| Compound | Space group | Case | Functional | Mean atomic volume [A^3/atom] | measured |
|---|---|---|---|---|---|
| IrPdNi2Si2Ge2 | Pm | +1.5% biaxial strain in the (001) plane | PET-OMat-S (machine-learned potential) | 14.5 | - |
| Ga₂NP | R3̄m | - | PET-OMAD-S (machine-learned potential) | 12.8 | - |
| CoZnO2 | P3m1 | spins ferromagnetic | DFT-r2SCAN | 11.8 | - |
| AlB₅N₆ | P6̄2m | -4.5% uniaxial strain along [1-100] | PBE+D3(BJ) | 9.2 | - |
| BaSrTi₂O₆ | Fm3̄m | -4.5% biaxial strain in the (001) plane | DFT-PBE | 12.0 | - |
| PdNi₃Si₂ | P3̄m1 | at 4.5 GPa | DFT-PBEsol | 11.3 | - |
| AlB2-type ThNi₂ | - | - | PET-OMat-S (machine-learned potential) | 18.2 | volume 17.47 Å³/atom (diffraction) |
| Ga₂B₂N₃As | Pmm2 | at 2 GPa | DFT (LDA) | 12.8 | - |
| GeSi6 | R3m | - | SevenNet-0 (machine-learned potential) | 20.8 | - |
| NaAuO | Cmme | - | DFT-r2SCAN | 18.5 | - |
| WMo₃N₄ | P6₃mc | at 2.5 GPa | r2SCAN+SOC | 10.0 | - |
| BaCaSb₄O₁₂ | P3̄1m | -1.6% biaxial strain in the (0001) plane | MACE-MPA-0+D3(BJ) (machine-learned potential) | 14.5 | - |
| FeNiB₂ | Amm2 | +0.5% biaxial strain in the (001) plane | PET-OMat-S (machine-learned potential) | 8.0 | - |
| Ta₂Se₈I | I422 | +0.8% biaxial strain in the (001) plane | DFT-PBE | 28.6 | - |
| Pb3Si | P3m1 | - | PBE+D3 | 36.8 | - |
| NbReS2Se2 | P-6m2 | - | PBE+D3(BJ) | 19.2 | - |